Computed values

GeP (germanium phosphide) in P3̄m1, keeping the SiP lattice
functional: HSE06
calculated lowest direct band-gap energy E_dir: 2.304 eV
lab value: unstrained GeP (C2/m): band gap = 0.9 eV

Ga₂C in P6₃/mmc, keeping the Al₂C lattice
functional: mBEEF
remark: doubtful: the gap is so narrow that the bands may be crossed or inverted
calculated lowest direct band-gap energy E_dir: 1.701 eV

SrGa2P2 in P63/mmc, on the lattice of SrAl2P2
functional: HSE06
calculated lowest direct band-gap energy E_dir: 1.168 eV

AlPS₂Se₂ in C2
functional: r²SCAN
calculated lowest direct band-gap energy E_dir: 2.131 eV

YInGaAlN₄ in Pm
functional: DD-r2SCANH
calculated lowest direct band-gap energy E_dir: 2.965 eV

Na₂SrO₂ in P3̄m1
functional: B1WC
calculated lowest direct band-gap energy E_dir: 4.032 eV

BeNaAgSiSe₄ in I4̄, -2.4% strain along [110], no Poisson relaxation
functional: r²SCAN
calculated lowest direct band-gap energy E_dir: 2.251 eV

Mg4HgSTe4 in R3m, on the lattice of Cd4HgSTe4
functional: LDA
calculated lowest direct band-gap energy E_dir: 0.635 eV

ordered Sc₀.₅In₀.₂₅Al₀.₂₅N in Cmmm, under biaxial strain of -1% in the (100) plane
functional: TASK
calculated lowest direct band-gap energy E_dir: 1.681 eV

Ca₂SnTe₃ in Immm, +2% strain along [010], no Poisson relaxation
functional: GGA-PBEsol
calculated lowest direct band-gap energy E_dir: 1.225 eV

InAl₂P₃ in P3m1, at a pressure of 2 GPa
functional: LDA
calculated lowest direct band-gap energy E_dir: 1.810 eV

orthorhombic cadmium orthostannate
functional: DD-RSH-CAM
calculated lowest direct band-gap energy E_dir: 3.135 eV

Cd₂SiO₄ (cadmium orthosilicate) in I4/mmm, keeping the Sr₂SiO₄ lattice
functional: HSE06
calculated lowest direct band-gap energy E_dir: 2.674 eV

scheelite-type barium tungstate, (001)-plane biaxial strain: -3%, cell clamped out of plane
functional: evGW0@r2SCAN
calculated lowest direct band-gap energy E_dir: 7.487 eV

MgZn2S3 in P63mc, on the lattice of CdZn2S3
functional: TM
calculated lowest direct band-gap energy E_dir: 2.358 eV

SrSe (strontium selenide) in R3m
functional: GGA-PBEsol
calculated lowest direct band-gap energy E_dir: 2.528 eV
lab value: SrSe (phase not stated): smallest direct gap = 4.47 eV (2 K, at X)

BaVAsO₆ in P312
functional: GW (G0W0@r2SCAN)
calculated lowest direct band-gap energy E_dir: 3.194 eV

rhombohedral germanium monotelluride, at a pressure of 1 GPa
functional: PBE0
calculated lowest direct band-gap energy E_dir: 1.562 eV

ordered Ga₀.₅Al₀.₅N in Pmmn, strained +4.5% in shear between [010] and [001]
functional: PBEsol+D3(BJ)
calculated lowest direct band-gap energy E_dir: 2.084 eV

ordered Sc₀.₅Al₀.₅N in P4̄m2, at a pressure of 2 GPa
functional: WC
calculated lowest direct band-gap energy E_dir: 2.878 eV

hexagonal BaBr2 in P-62m, -3% uniaxial strain along [1-100]
functional: PBE0
calculated lowest direct band-gap energy E_dir: 5.734 eV

Al₂BN₂P in Imm2, keeping the Ga₂BN₂P lattice
functional: HSE06
calculated lowest direct band-gap energy E_dir: 2.418 eV

ZrGeO₄ (zirconium germanate) in I4₁/a, under biaxial strain of +0.8% in the (100) plane
functional: DD-RSH-CAM
calculated lowest direct band-gap energy E_dir: 7.386 eV

GaNH₂ in P3m1
functional: r2SCAN+rVV10
calculated lowest direct band-gap energy E_dir: 3.880 eV

CdSiN2 in I-42d
functional: WC
calculated lowest direct band-gap energy E_dir: 2.277 eV

ZnPbSnSe₃ in P3m1
functional: r²SCAN
remark: doubtful: it relaxed to a cell whose proportions differ from the given one's by over 8%
calculated lowest direct band-gap energy E_dir: 0.621 eV

YSc₂GaN₄ in Pm, keeping the YIn₂GaN₄ lattice
functional: r2SCAN0
calculated lowest direct band-gap energy E_dir: 4.618 eV

FeSi-type ruthenium monosilicide in P2₁3, under biaxial strain of -2% in the (111) plane
functional: HSE06
remark: doubtful
calculated lowest direct band-gap energy E_dir: 0.680 eV
lab value: unstrained RuSi (P213): band gap = 0.26 eV (electrical transport)

MgCd2Hg2Te5 in R3m, +2% biaxial strain in the (0001) plane, other dimensions held
functional: HSE06
calculated lowest direct band-gap energy E_dir: 0.709 eV

Pb2SnS2Te in P-3m1, at 6 GPa
functional: HSE06
calculated lowest direct band-gap energy E_dir: 0.176 eV

In₂AlBAs₄ in Amm2
functional: HSE06
calculated lowest direct band-gap energy E_dir: 0.234 eV

BiAg₂GaS₄ in I4̄
functional: HSE06
calculated lowest direct band-gap energy E_dir: 2.473 eV